Simulation summary

compound  space group  theory  average volume per atom [Å³/atom]  experimental value
Ta<sub>3</sub>YO<sub>9</sub>  #62  r2SCAN  11.6  -
RuCoMgP<sub>2</sub>  #119  r2SCAN  13.7  -
SnCaRb<sub>2</sub>Br<sub>6</sub>  #14  r²SCAN+rVV10  35.0  -
NpMgRbTe<sub>3</sub>  #63  r²SCAN+rVV10  36.7  -
Ta<sub>2</sub>CTe<sub>2</sub>  #166  r²SCAN+rVV10  20.1  -
Sn<sub>3</sub>InNb<sub>10</sub>Ti<sub>2</sub>  #47  r2SCAN  18.6  -
HgYCsI<sub>6</sub>  #5  r²SCAN+rVV10  47.9  -
type-II clathrate germanium  #227  r2SCAN  26.1  Ge (P43212): volume = 20.45 Å³/atom (diffraction)
AcTeBr  #62  r²SCAN+rVV10  32.8  -
SrGe<sub>3</sub>Cl<sub>8</sub>  #8  r²SCAN+rVV10  27.7  -
CaPt5Si3  Cmcm  r2SCAN  17.1  -
KTiF4  Pnma  r²SCAN+U  15.5  -
Cr<sub>2</sub>ScAgO<sub>8</sub>  #119  r2SCAN  12.3  -
C<sub>7</sub>H<sub>6</sub>CuIN<sub>4</sub>  #5  r²SCAN+rVV10  11.9  volume = 12.37 Å³/atom (200 K, diffraction)
Be<sub>2</sub>KAsH<sub>2</sub>  #63  r2SCAN  15.8  -
Ni2NbSn  P63/mmc  r2SCAN  14.8  Ni2NbSn (Fm-3m): volume = 14.74 Å³/atom (diffraction)
C<sub>3</sub>H<sub>7</sub>O<sub>8</sub>Yb  #2  r²SCAN+rVV10  9.5  -
RbAlP2S7  C2  r²SCAN+rVV10  23.8  -
ThCdBa<sub>2</sub>S<sub>5</sub>  #36  r²SCAN+rVV10  27.2  -
Cu12ZnGa3  P4/mmm  r2SCAN  12.1  -
Ga<sub>9</sub>Mg<sub>2</sub>Y  #123  r2SCAN  18.2  -
Pt<sub>2</sub>Ta<sub>4</sub>C  #227  r2SCAN  15.4  -
barium hypophosphite  #68  r²SCAN+rVV10  13.1  volume = 13.64 Å³/atom (296 K, diffraction)
Cu<sub>2</sub>SeCl<sub>2</sub>  #15  r2SCAN  19.4  -
CsHB2P2O9  P21/c  r2SCAN  12.6  -
Ti<sub>3</sub>TeSe<sub>6</sub>  #164  r²SCAN+rVV10  23.6  -
CoZr<sub>3</sub>  #63  r2SCAN  19.9  volume = 19.83 Å³/atom (diffraction)
YFe2CP  Cmcm  r2SCAN  13.3  -
InNi<sub>14</sub>V  #123  r2SCAN  11.2  -
Sc2CoNi2  Immm  r2SCAN  15.2  -
RbCdSnBr6  P-31c  r²SCAN+rVV10  36.1  -
Pr<sub>2</sub>(C<sub>2</sub>O<sub>4</sub>)(HPO<sub>3</sub>)<sub>2</sub>·4H<sub>2</sub>O  #2  r2SCAN  11.3  volume = 11.40 Å³/atom (296 K, diffraction)